Calculations on FeNi3 (Cmmm) with r²SCAN yield a bulk modulus of 208 GPa.
Calculations on Hg2N2TaTi2 (No. 164) with r²SCAN yield a mass density of 11.39 g/cm^3, a decomposition energy (negative if stable) of 74 meV per atom, a cohesive energy per atom of 5.01 eV per atom and a total density of states (TDOS) at EF of 0.38 per eV per atom.
With r²SCAN, we obtain for the AsBaLaO5Zr2 (111) surface (No. 129) a surface energy per unit area of 1.20 J/m2.
With r²SCAN, we obtain for a neutral vacancy on the N sublattice in N20TaTi8W11 (No. 6) (N-rich) a ΔEf of 0.85 eV.
Calculations on Au2Co3Ta4 (No. 139) with r²SCAN yield a bulk modulus of 200 GPa.
With HSEsol, we obtain for Cu3PSe4 (I-42m) a cell volume per atom of 20.0 Å³ per atom. As measured, Cu3PSe4 (Pmn21) has a volume of 20.45 Å³/atom (diffraction).
Calculations on Sr2BeZn3P4 (P-3m1) with r²SCAN yield a net spin moment of 0.00 μB per atom.
With r²SCAN+U, we obtain for Y2V2Si3O12 (I41/acd) a cell volume per atom of 11.3 Å³ per atom.
With HSE06, we obtain for scandium oxide (No. 167) (remark: without LO-TO splitting) a highest optical phonon frequency at Γ of 655 1/cm. As measured, Sc2O3 (Ia-3) has a highest zone-centre phonon of 669 cm⁻¹ (powder, Raman).
Calculations on Ca8Cu7F32Pb (No. 65) with GGA-PBEsol yield a mass density of 4.23 g/cm^3 and a decomposition energy (negative if stable) of 22 meV per atom.
Calculations on delafossite copper aluminum oxide (No. 166) with DD-r²SCANH with spin-orbit coupling yield a smallest vertical gap relative to the band gap Eg, both from DD-r2SCANH of 0.51 eV.
With the study of adsorption in HSE06+D4 (starting from r²SCAN's structures), we obtain for the Hf2N3Y2 (31-1) surface (No. 12) an oxygen adsorption energy E_ads at the HSE06-D4 level of -2.90 eV.
With a hydrogen-like model (on r²SCAN+rVV10's band mass), we obtain for a vacancy on the Cl sublattice in AsClHg2 (No. 51) (remark: a hydrogen-like estimate) a HSE06 energy separation between the deepest anion vacancy level and the nearer band edge of 0.01 eV and a donor level below the CBM (HSE06) of 0.01 eV.
With r²SCAN, we obtain for the La4Ni7Ru5Sr2 (001) surface (No. 12) (no spin) a surface energy per unit area of 0.86 J/m2.
Calculations on CeLiO3Rb (No. 63) with r²SCAN yield a calculated energy band gap of 2.56 eV.
With r²SCAN, we obtain for the Hf2LiN3 (131) surface (No. 12) a surface energy per unit area of 1.32 J/m2.